Simulation summary

Compound, Symmetry, Case, Functional, Remark, Ionization potential [eV], measured
SnBaS2(010) surface, No. 14, film thickness 18.1 Å, PBEsol, -, 3.73, -
ordered Al0.5In0.5N(110) surface, No. 123, film thickness 8.8 Å, revTPSS, -, 3.71, -
InSbSe3, -, "neutral V_Se (next to 3 Sb) in a sheet, supercell size: 35 atoms", HSE06, doubtful, 5.94, -
Pt3Ge2, Cmcm, "(100) surface, 3.5 Å film", optB88-vdW, -, 5.24, -
BPC2(110) surface, No. 17, film thickness 8.6 Å, vdW-DF-cx, -, 5.11, -
BiSbSeTe2, No. 160, "free-standing 2D crystal, 2L", PBE+D3(BJ), doubtful, 4.81, -
MoWSe3S, -, free-standing 2D crystal, optB86b-vdW, doubtful, 5.38, -
MoW2S4Se2, -, free-standing 2D crystal, PBEsol, doubtful, 5.83, -
BiSbTe3, No. 10, "free-standing 2D crystal, thickness 1 layer", LDA, -, 5.35, -
cubic gallium phosphide(110) surface, -, film thickness 5.8 Å, r2SCAN, -, 5.68, ionisation energy = 6.01 eV ((110) face)
Al3ScO6(10-10) surface, No. 164, film thickness 8.2 Å, PBE, -, 6.25, -
GaInPSb(11-20) surface, No. 160, film thickness 8.4 Å, PBE+D3(BJ), -, 4.79, -